Simulation summary

r²SCAN run on PbOsO3 (space group I41/amd), neutral vacancy on the Pb sublattice (VPb), 40-atom host supercell finished: density of states within about 0.4 eV of the Fermi level = 0.551 states/eV per atom
rev-vdW-DF2 run on ZrPtSe4 (space group C2/m), 2D slab, 1 ML finished: electron affinity = 4.81 eV
DFT-LDA run on YZnNiGe2 (100) surface (space group I-4m2), 4.0 Å thick film (remark: doubtful: it includes the strain energy of another functional's geometry) finished: surface energy = 1.45 J/m2
r2SCAN+D3(BJ) run on PtTe2 (space group C2/m), 2D slab, 1 ML finished: calculated smallest direct gap = 1.344 eV; vs expt.: PtTe2 (1T monolayer, P-3m1): band gap 0.51 eV (monolayer, film, scanning tunneling spectroscopy)
r²SCAN run on Ag2Al (space group P2/m) finished: density of states within about 0.4 eV of the Fermi level = 0.249 states/eV per atom
HSE run on MgB4 (space group Pnma), Pd-on-Mg substitution (PdMg), 1/8 substitution finished: calculated widest gap near the Fermi level = 0.633 eV, calculated gap between filled and empty levels = 0.000 eV
GGA-PBEsol run on Bi3SeS3 (space group P21/m) finished: shear modulus (Hill average) = 16.03 GPa, Young's modulus (Hill average) = 42.57 GPa, Poisson's ratio (Hill average) = 0.328, longitudinal speed of sound in a polycrystal = 3.038 km/s, transverse speed of sound in a polycrystal = 1.536 km/s, elastic Debye temperature = 168.8 K
HSE run on GeO2 (100) surface (space group Pnma), 4.8 Å thick film finished: calculated band gap = 4.52 eV; vs expt.: bulk GeO2 (rutile, P42/mnm): band gap 4.68 eV
r²SCAN run on YRh2Zn2 (100) surface (space group P4/mbm), 7.2 Å thick film finished: mean distance to the nearest neighbour = 2.569 Å, distance between the film's outermost nuclei = 5.718 Å, shortest distance between two atoms = 2.525 Å
HSE run on RuPtNi2Al2 (space group P4mm), neutral vacancy on the Ru sublattice (VRu), 24-atom host supercell, chemical potentials taken from the elemental phases (remark: doubtful: it includes the strain energy of another functional's geometry) finished: formation energy = 0.88 eV
vdW-DF-cx run on Ta2Se (space group P4/nmm), Sb-on-Ta substitution (SbTa) (13-fold site), 6.25% Sb doping (remark: doubtful: the average over energy may be far from the value at the Fermi level itself, and can even change the other way) finished: density of states within about 0.4 eV of the Fermi level = 0.449 states/eV per atom
r²SCAN run on Zr4Ta2C5 (space group C2/m) finished: shortest distance between two atoms = 2.146 Å
PET-OMat-S (machine-learned potential) run on Ir4Pd5 (space group I4/mmm) finished: formation energy = 0.12 eV/atom
GGA-PBEsol run on Ni3AgIn2 (space group P-6m2) finished: density of states within about 0.4 eV of the Fermi level = 0.741 states/eV per atom
r²SCAN run on ordered Fr2Sb0.5As2.5 (space group Cm) finished: volume = 44.2 Å³/atom
GGA-PBEsol run on La4AgGa (space group P4/mcc), neutral Ga-on-La antisite, 24-atom cell, from the pure elements finished: formation energy = -0.07 eV
r²SCAN run on Pt4Se3S (space group Pm-3m) finished: elastic Debye temperature = 229.5 K
HLE17 run on CsHSe (11-20) surface (space group R3m), 8.4 Å thick film finished: calculated band gap = 3.56 eV
SCAN+rVV10 run on Nb2RuTe4, (110) slab, approximately 11 Å thick, indexed in the ordered unit cell, with Se on the outermost Te sites finished: density of states within about 0.2 eV of the Fermi level = 0.357 states/eV per atom
GGA-PBEsol run on CuCo2Sn2 (space group Pmma) finished: lattice constant a = 5.162 Å, lattice constant b = 4.064 Å, lattice constant c = 7.085 Å
r²SCAN run on Ba2AgZn3Sb4 (space group C222), Sn-on-Sb substitution (SnSb) (site 1 of 3), 1/12 substitution finished: lattice constant a = 7.092 Å, lattice constant b = 7.109 Å, lattice constant c = 10.57 Å, mean distance from the doped site to its 4 nearest neighbours = 2.777 Å, change in volume per atom = -0.150 %
GGA-PBEsol run on TaMoN (110) surface (space group P4/nmm), 10.8 Å thick film finished: calculated band gap = 0.00 eV
GGA-PBEsol run on Ti2NbSn (space group Ama2), neutral Sn-on-Ti antisite defect (SnTi) (site 2 of 2), 32-atom host supercell, chemical potentials taken from the elemental phases finished: formation energy = 0.45 eV
BEEF-vdW run on ordered CoTeCl0.5Br0.5 (space group Pmm2) finished: spin polarisation near the Fermi level = -3.37 %, largest spin moment on one atom = 0.054 μB